compound, symmetry, system, lab value, theory, remark, magnetic moment [μB/atom]
Sc2MnRu2Sn, C2/m, -, -, r²SCAN, -, 0.50
hexagonal Mn3Ge, "P6_3/mmc, hexagonal", uniaxially strained by -2.25% along [0001], "unstrained Mn3Ge (D0_22, I4/mmm): saturation moment per atom 0.23 μB (298 K, composition Mn3.4Ge)", OFR2, -, 2.35
L21 Co2FeAl, -, uniaxially strained by -3.6% along [001], "unstrained Co2FeAl (Heusler, Fm-3m): saturation moment per atom 1.24 μB", MVS, -, 1.34
VH4O2Cl2, "C2/m, monoclinic", -, -, LDA+U, not the ground state, 0.33
Cs2SrMnI6, "Fm-3m, cubic", -, -, HSEsol, -, 0.50
FePt2Ni, "P4/mmm, tetragonal", -, -, optPBE-vdW, -, 1.15
CoPt5, "P4/mmm, tetragonal", -, -, r2SCAN+rVV10, -, 0.60
WVS2Se2, P-6m2, -, -, rVV10, -, 0.16
Au2NiGa, "P4/mmm, tetragonal", fixed Ir2NiGa cell, -, HSE, -, 0.02
Sc2CoGa, "P4/mmm, tetragonal", -, -, GGA-PBEsol, -, 0.13
MnFe2Al3, Cmmm, -, -, mBEEF, -, 1.13
WFeIrRh, "I-4m2, tetragonal", -, -, HSE, -, 0.81
Mn6GaSn2Si3, "Cmmm, orthorhombic", at a pressure of 4 GPa, -, LDA, -, 0.44
MoPt3, "Pm-3m, cubic", fixed CrPt3 cell, -, GGA-PBEsol, -, 0.27
CoPt3, "C2/m, monoclinic", +1.2% equibiaxial strain in (001), unstrained Co0.25Pt0.75 (Pm-3m): saturation moment per atom 0.7 μB, HSE, -, 0.86
L10 NiFe, -, -, "Fe0.5Ni0.5 (alloy, Fm-3m): saturation moment per atom 1.56 μB (single crystal, 300 K, disordered, volume magnetization)", r²SCAN, -, 1.77
CuSnO3, Pnma, -, -, HSE, -, 0.20
CsCl-type RhMn, -, -, -, HSE, -, 2.51
RhNi3, "I4/mmm, tetragonal", -, -, PBEsol+SOC, -, 0.67
MgFeNi2C, "P4/mmm, tetragonal", -, -, PBEsol+SOC, -, 0.02
CoFeB2, Amm2, -, -, rMS-RPBEl, doubtful, 0.09
LaPdMnGe2, "I-4m2, tetragonal", +2% equibiaxial strain in (110), -, GGA-PBEsol, -, 0.75
LaMnSbO6, "P312, trigonal", -2% equibiaxial strain in (10-10), -, mBJ, -, 0.33
Ta5Fe, "P4/mmm, tetragonal", -, -, r²SCAN, -, 0.10